First-principles data

## C₄H₁₄Cl₄HgN₂ (P2₁/c, #14)
r2SCAN+rVV10 results
energy above the convex hull: 45 meV atom⁻¹
cohesive energy Ec: 3.64 eV atom⁻¹
density: 2.68 g/cm³
E_form (SOC): -0.472 eV atom⁻¹

## RbAgHfSeS₂ (P2₁/m, #11)
hybrid DFT (HSE06) results
calculated band gap Eg: 1.80 eV

## Ca4ZnCoSi4O14 (P-4)
r2SCAN+U results
local magnetic moment on Co: 2.50 Bohr magnetons

## YCuSc₄S₈ (R3m, #160)
DFT (r2SCAN) results
electron effective mass for density of states calculations: 1.7 m_e
electron effective density of states (Nc) at 300 K: 5.4e+19 cm^-3
energy difference between the first and second conduction bands: 0.00 eV
hole effective mass: 2.9 m_e
hole density-of-states effective mass: 5.7 m_e
effective density of states at the valence band edge at 300 K: 3.4e+20 cm^-3

## SrPd₂AsP (I4mm, #107)
DFT (r2SCAN) results
bare Drude plasma energy: 4.83 eV
minimum principal-axis bare plasma energy ħω_p,min: 4.35 eV
energy of the lowest-lying plasmon: 13.88 eV
solar-weighted absorptance of an optically thick sample: 49 %
fraction of daylight transmitted by a 10-nm-thick film: 42 %
spectral width of the indefinite-permittivity range: 0.00 eV

## K₂SrUSe₄ (P2/m, #10)
r2SCAN+rVV10 results
normalized first moment of the occupied Se 4p projected density of states about the VBM: -2.24 eV

## LiCeClF₄ (C2/m, #12)
r2SCAN shifted to the HSE06 gap results
long-wavelength limit of the optical refractive index n∞: 1.74
electronic contribution to the dielectric constant: 3.02
refractive index at 589 nm: 1.86
optical birefringence (λ → ∞): 0.285
birefringence (λ = 589 nm): 0.447
direct absorption onset at α = 1 μm⁻¹: 2.70 eV

## C₄H₈F₄O₂Te (C2/c, #15)
r2SCAN+rVV10 results
electron effective mass for density of states calculations: 21 m_e
electron effective density of states (Nc) at 300 K: 2.4e+21 cm^-3
energy difference between the first and second conduction bands: 0.00 eV
hole effective mass: 2.2 m_e
hole density-of-states effective mass: 2.3 m_e
effective density of states at the valence band edge at 300 K: 8.5e+19 cm^-3

## Tl₃Y₃HfS₈ (R3̄m, #166)
r2SCAN+rVV10 results
average Bader charge of Tl: 0.65 e
average Bader charge of Y: 2.02 e
average Bader charge of Hf: 2.27 e
average Bader charge of S: -1.28 e

## CaMg₃SiN₄ (I4₁/a, #88)
DFT (r2SCAN) results
volume per atom: 12.1 A^3/atom
expt.: volume = 12.18 Å³/atom (293 K, diffraction)

## NaPuCl₆ (P3̄1m, #162)
r2SCAN+rVV10 shifted to the HSE06 gap results
long-wavelength limit of the optical refractive index n∞: 1.89
electronic contribution to the dielectric constant: 3.57
refractive index at 589 nm: 2.08
optical birefringence (λ → ∞): 0.068
birefringence (λ = 589 nm): 0.196
direct absorption onset at α = 1 μm⁻¹: 2.30 eV

## Rb₂OsI₂Br₄ (Fmmm, #69)
r2SCAN+rVV10 results
total magnetic moment per atom: 0.00 μB per atom